DFT results

## orthorhombic perovskite CaCrO$_3$
HSE06 hybrid DFT results
calculated bandgap energy: 2.17 eV

## MgScGaO$_4$ (space group R3m)
r2SCAN meta-GGA results
calculated bandgap energy: 3.94 eV

## SrAg$_2$SiS$_4$ (space group I$\bar{4}$2m)
an optimally tuned hybrid with spin-orbit coupling results
calculated bandgap energy: 2.25 eV
experimental value: band gap = 2.08 eV (tetragonal)

## Sc3Rh5B2 (space group P4/mbm)
DFT (PBE) results
calculated bandgap energy: 0.00 eV

## GeNCl (space group Pca2$_1$)
HSE06 hybrid DFT results
calculated bandgap energy: 4.85 eV

## TiMo$_3$BeB (space group Aem2)
r2SCAN meta-GGA results
calculated bandgap energy: 0.00 eV

## β-lutetium disilicate
DD-r2SCANH with spin-orbit coupling results
calculated bandgap energy: 8.26 eV
experimental value: optical gap = 7.15 eV (10 K, exciton peak in synchrotron VUV luminescence excitation)

## Na$_2$LiScBi$_2$ (space group P$\bar{4}$m2)
HSE06 hybrid DFT results
calculated bandgap energy: 1.54 eV

## tungsten monoboride (space group P$\bar{6}$m2), spin-unpolarized
DFT (PBE) results
calculated bandgap energy: 0.00 eV
experimental value: WB (Cmcm): band gap = 0 eV (a metal, no gap)

## hypochlorous acid (space group P2$_1$2$_1$2$_1$)
rev-vdW-DF2 results
calculated bandgap energy: 2.41 eV

## FePO4 (space group C2)
HSE06 hybrid DFT results
calculated bandgap energy: 4.33 eV

## LiMg$_2$OsH$_5$ (space group I4mm)
HSE06 hybrid DFT results
calculated bandgap energy: 2.14 eV